First-principles data

crystal & symmetry & method & result & expt. \\
\hline
NaO$_3$ & Pmmn, orthorhombic & r2SCAN+rVV10 & formation enthalpy -0.63 eV atom⁻¹ & - \\
CuNi(OH)$_2$F$_2$ & Fdd2, orthorhombic & DFT-r2SCAN & magnetic moment per atom 0.00 μ_B/atom & - \\
Ce3Co2Pd2P4 & Immm & DFT-r2SCAN & formation enthalpy -1.16 eV atom⁻¹ & - \\
Ti$_4$N$_5$ & C2/m, monoclinic & DFT-r2SCAN & average volume per atom 10.4 Å^3/atom & - \\
Mg3SbN & Pm-3m & r2SCAN+rVV10 & formation enthalpy -0.78 eV atom⁻¹ & - \\
K3MoSbF5 & P-1 & r2SCAN+U & ρ 3.34 g cm⁻³; energy above the lowest-energy combination of other phases 128 meV/atom & - \\
Rh$_7$B$_3$ & P6$_3$mc, hexagonal & DFT-r2SCAN & ρ 10.78 g cm⁻³; energy above the lowest-energy combination of other phases 14 meV/atom; E$_{coh}$ per atom 5.93 eV atom⁻¹; density of states at the Fermi level 0.96 per eV per atom & density 10.823 g/cm³ (X-ray) \\
CeTh$_3$O$_8$ & Cmmm, orthorhombic & DFT-r2SCAN & average volume per atom 14.3 Å^3/atom & - \\
Y3GaGe & Cmmm & DFT-r2SCAN & formation enthalpy -0.76 eV atom⁻¹ & - \\
HeCoF$_3$ & I4/mcm, tetragonal & DFT-HSE06 & average volume per atom 11.2 Å^3/atom & - \\
Cs$_2$U$_3$Si$_2$O$_{13}$ & R$\bar{3}$m, rhombohedral & r2SCAN+U & average volume per atom 17.2 Å^3/atom & - \\
Fe2Mo3O8 & Cm & r2SCAN+U & average volume per atom 11.7 Å^3/atom & Fe2Mo3O8 (P63mc): volume 11.16 Å³/atom (diffraction) \\
Mn2SeI2 & I-4m2 & DFT-r2SCAN & ρ 4.32 g cm⁻³; energy above the lowest-energy combination of other phases 15 meV/atom; E$_{coh}$ per atom 3.16 eV atom⁻¹ & - \\
Sc$_2$Fe$_{17}$ & R$\bar{3}$m, rhombohedral & DFT-r2SCAN & magnetic moment per atom 2.25 μ_B/atom & - \\
Li$_2$Mg$_3$CuAs$_3$ & P3m1, trigonal & DFT-r2SCAN & magnetic moment per atom 0.00 μ_B/atom & - \\
Ge$_2$Sb$_2$Te$_5$ & P3m1, trigonal & DFT-r2SCAN & ρ 6.07 g cm⁻³; E$_{coh}$ per atom 2.76 eV atom⁻¹ & Ge2Sb2Te5 (trigonal, P-3m1): density 6.35 g/cm³ (single crystal, X-ray density) \\